tetragonal Tl$_2$TeBr$_6$ (P4/mnc, no. 128); PBE0; calculated min. direct gap 3.70 eV [measured: optical gap = 2.06 eV (optical)]
chalcopyrite CuGaTe2 (I-42d); PBE+D3; B$_0$ 55 GPa [measured: bulk modulus = 44 GPa (chalcopyrite)]
Cs2SnI6 (Fm-3m); DFT-HSE06; volume per atom 47.4 Å^3/atom [measured: volume = 43.67 Å³/atom (293 K, diffraction)]
marcasite FeTe$_2$ (Pnnm, no. 58); DFT-PBEsol; enthalpy of formation -0.24 eV/atom [measured: formation enthalpy = -17.3 kcal/mol (ε, 298 K)]
alpha-Sb$_2$Te$_3$; B3LYP (remark: it relaxed far from the starting structure; from a calculation that gave no moduli); elastic modulus C$_{11}$ 42.9 GPa; elastic modulus C$_{12}$ 9.7 GPa; elastic modulus C$_{13}$ 0.2 GPa; elastic modulus C$_{33}$ 0.2 GPa; elastic modulus C$_{44}$ 0.0 GPa; elastic modulus C$_{66}$ 16.6 GPa
sodium β-alumina (NaAl$_{11}$O$_{17}$); revPBE+D3; B$_0$ 153 GPa [measured: bulk modulus = 150 GPa (beta alumina, ceramic, nominal composition)]
cubic Y$_2$O$_3$; DFT-HSE06; lattice parameter a 10.588 angstrom [measured: a = 10.6 Å (bixbyite, phase in directionally solidified NiO-Y2O3 eutectic, X-ray diffraction)]
perovskite KCoF$_3$; r²SCANh; calculated VBM–CBM gap 3.79 eV
ZnSb2O6 (P42/mnm), on the r2SCAN structure; DD-r²SCANH with spin-orbit coupling; calculated min. direct gap 3.83 eV [measured: band gap = 3.38 eV (tri-rutile, single crystal, optical absorption)]
2-MnP$_4$ (P$\bar{1}$, no. 2); r²SCANh; lattice parameter a 5.081 angstrom; b-axis lattice constant 5.797 angstrom; unit-cell parameter c 5.832 angstrom; angle between the b and c axes 107.29 deg; lattice parameter β 115.92 deg; unit cell angle ∠(a, b) 93.75 deg [measured: a = 5.861, b = 5.104, c = 5.836 Å (diffraction, on the paper's own axes)]
tetragonal MnNi (P4/mmm, no. 123); B3LYP; volume per atom 13.4 Å^3/atom [measured: volume = 11.89 Å³/atom (diffraction)]
monoclinic Pb$_3$Bi(PO$_4$)$_3$ (Cc, no. 9), structure from r2SCAN relaxation; an optimally tuned hybrid with spin-orbit coupling; calculated min. direct gap 5.22 eV